With PBE+D3(BJ), we obtain for cesium selenide (space group P6_3/mmc, #194) a computed lowest direct band-gap energy E_dir of 2.034 eV.
With GW (G₀W₀@PBE), we obtain for LiBeAs (space group P4/nmm, #129) (+1.5% (110) biaxial strain) a computed lowest direct band-gap energy E_dir of 2.057 eV.
With GGA-PBE, we obtain for Cd2SSe (space group R3m) (+1.5% biaxial strain in the (0001) plane, other dimensions held) a computed lowest direct band-gap energy E_dir of 0.532 eV.
Calculations on Al3PAs2 (space group P3m1, #156) (+1.5% (11-20) biaxial strain) with HSE06@PBE yield a computed lowest direct band-gap energy E_dir of 2.502 eV.
With GGA-PBEsol, we obtain for Y2GeO5 (space group C2/c) (+1.2% biaxial strain in the (100) plane) a computed lowest direct band-gap energy E_dir of 4.109 eV.
Calculations on HZO (space group P-4m2, #115) (at 6 GPa) with GW (G₀W₀@PBE) yield a computed lowest direct band-gap energy E_dir of 6.059 eV.
With HSE, we obtain for BaSnF4 (space group P4/nmm) a computed lowest direct band-gap energy E_dir of 4.589 eV.
With HSE06@PBE, we obtain for zirconium disulfide (space group P-3m1, #164) (-0.75% (0001) biaxial strain) a computed lowest direct band-gap energy E_dir of 2.534 eV.
Calculations on NaMgHCl2 (space group P2/m, #10) with PW91 yield a computed lowest direct band-gap energy E_dir of 4.566 eV.
Calculations on Ga3In2N5 (space group R-3m, #166) with GGA-PBE yield a computed lowest direct band-gap energy E_dir of 0.720 eV. Experimentally, Ga3In2N5 (alloy, P63mc) has a band gap of 2.05 eV (film, optical transmission).
With GGA-PBEsol, we obtain for In5AlP4As2 (space group P3m1, #156) (-3% (0001) biaxial strain) a computed lowest direct band-gap energy E_dir of 0.322 eV.
With LDA, we obtain for FeAsS (space group P21/c) (-3% biaxial strain in the (100) plane, other dimensions held) a computed lowest direct band-gap energy E_dir of 0.997 eV. Experiment gives unstrained FeAsS (P21/c) a band gap of 0.78 eV.
With HSE06@PBE, we obtain for CdZn3S2Se2 (space group P3m1) a computed lowest direct band-gap energy E_dir of 1.728 eV.
With GGA-PBEsol, we obtain for Pb2Hg2Se3Te (space group Pm) a computed lowest direct band-gap energy E_dir of 0.572 eV.
With HSE06@PBE, we obtain for CdZnSe2 (space group P-4m2, #115) (+1% (001) biaxial strain) a computed lowest direct band-gap energy E_dir of 1.652 eV. Experiment gives unstrained CdZnSe2 (alloy, F-43m) a band gap of 2.1 eV (experimental value quoted from Adachi's 2009 compilation).
Calculations on Rb2NaAgTi2O6 (space group C2) with LDA yield a computed lowest direct band-gap energy E_dir of 2.188 eV.
Calculations on aluminum sulfide (space group Cc, #9) with HSE yield a computed lowest direct band-gap energy E_dir of 4.090 eV. Experiment gives Al2S3 (P61) a band gap of 4.1 eV.
Calculations on NaLiS2 (space group P3m1, #156) with GW (G₀W₀@PBE) yield a computed lowest direct band-gap energy E_dir of 2.737 eV.
Calculations on SnSi11 (space group R3, #146) (in the unit cell of GeSi11) with LDA yield a computed lowest direct band-gap energy E_dir of 0.875 eV.
Calculations on wurtzite cadmium telluride with HSE06@PBE yield a computed lowest direct band-gap energy E_dir of 1.497 eV. In experiments on CdTe (P63mc), the band gap is 1.47 eV (film, UV-Vis absorption).
Calculations on SnSi4C5 (space group R3m, #160) with GGA-PBEsol yield a computed lowest direct band-gap energy E_dir of 2.587 eV.
With HSE03, we obtain for zinc selenide (space group P4/nmm, #129) a computed lowest direct band-gap energy E_dir of 2.516 eV. As measured, ZnSe (cubic, F-43m) has a band gap of 2.67 eV (300 K).
Calculations on Pb2GaTaN4 (space group P4mm, #99) (at 3 GPa) with HSE06@PBE yield a computed lowest direct band-gap energy E_dir of 1.280 eV.
Calculations on SiGe (space group P3m1) (+1% biaxial strain in the (0001) plane) with HSE yield a computed lowest direct band-gap energy E_dir of 0.984 eV.
With r²SCAN, we obtain for Sc2CS (space group P3m1) (-2.25% biaxial strain in the (0001) plane) a computed lowest direct band-gap energy E_dir of 1.374 eV.
With GW (G₀W₀@LDA), we obtain for antifluorite beryllium carbide (+1.6% (110) biaxial strain) a computed lowest direct band-gap energy E_dir of 5.058 eV.
Calculations on zinc-blende cadmium sulfide with GGA-PBE yield a computed lowest direct band-gap energy E_dir of 1.033 eV. When it is measured, the band gap is 2.42 eV (sphalerite, 298 K).
With WC, we obtain for anatase-type SnO2 (space group I41/amd) a computed lowest direct band-gap energy E_dir of 1.892 eV. When SnO2 (rutile, P42/mnm) is measured, the band gap is 3.8 eV (powder, UV-vis-NIR diffuse reflectance).
With LDA, we obtain for zirconium diselenide (space group P4_2/nmc, #137) (at 2 GPa) a computed lowest direct band-gap energy E_dir of 0.379 eV. Experimentally, ZrSe2 (P-3m1) at ambient pressure has a smallest direct gap of 1.61 eV.
With GW (G₀W₀@PBE), we obtain for MgZnO2 (space group P3m1, #156) a computed lowest direct band-gap energy E_dir of 3.411 eV. Experimentally, MgZnO2 (alloy, P63mc) has a band gap of 4.5 eV (film).
With GW (G₀W₀@PBE), we obtain for CsGeI2Br (space group Pmmm, #47) a computed lowest direct band-gap energy E_dir of 2.448 eV.
With optB88-vdW, we obtain for PbSnCSe (space group R3m) (at 2 GPa) (remark: doubtful: the gap is so narrow that the bands may be crossed or inverted) a computed lowest direct band-gap energy E_dir of 0.723 eV.